Calculated properties

* CuZn6 (space group Fm-3m): r2SCAN volume per atom 14.7 A^3/atom
* ZrFe3Co2 (space group Imm2): r2SCAN volume per atom 13.2 A^3/atom
* YAg2In (space group I4/mmm): PBEsol volume per atom 20.3 A^3/atom [experiment: YAg2In (Fm-3m): volume 20.66 Å³/atom (diffraction)]
* GeSe2 (space group P-3m1): vdW-DF3-opt2 volume per atom 22.7 A^3/atom
* W2IrCo (space group Pmmm): WC volume per atom 13.9 A^3/atom
* CaO (space group Cmcm): rigid-ion Morse (force field) volume per atom 14.8 A^3/atom [experiment: CaO (Fm-3m): volume 13.95 Å³/atom (298 K, diffraction)]
* AgAlS2 (space group P3m1), under biaxial strain of -0.5% in the (10-10) plane: r2SCAN+D3(BJ) volume per atom 17.9 A^3/atom [experiment: unstrained AgAlS2 (P3m1): volume 18.14 Å³/atom (diffraction)]
* ordered Si0.1Ge0.9 (space group I-4m2), -1.6% [110] uniaxial strain: Tersoff (force field) volume per atom 22.2 A^3/atom
* V (space group Pm-3n): PBEsol volume per atom 13.2 A^3/atom [experiment: V (Im-3m): volume 13.72 Å³/atom (diffraction)]
* LuSbI6 (space group C2): rVV10 volume per atom 41.5 A^3/atom
* BaPbBO3Br (space group P3), under biaxial strain of +2.4% in the (0001) plane: MACE-MPA-0 (machine-learned potential) volume per atom 25.8 A^3/atom
* LaAgOSe (space group P4/nmm), +2% [001] uniaxial strain: PBEsol volume per atom 19.3 A^3/atom
* ordered Ge0.125Si0.875 (space group Cm), under biaxial strain of -0.8% in the (001) plane: PBEsol volume per atom 20.2 A^3/atom
* Hg4SiGe3Te4 (space group P3m1), under biaxial strain of -0.75% in the (0001) plane: r2SCAN volume per atom 28.2 A^3/atom
* Sc3Hf2AlRh6 (space group Immm): HSE06 volume per atom 16.2 A^3/atom
* SbAsO2F2 (space group P1): r2SCAN+D3(BJ) volume per atom 16.6 A^3/atom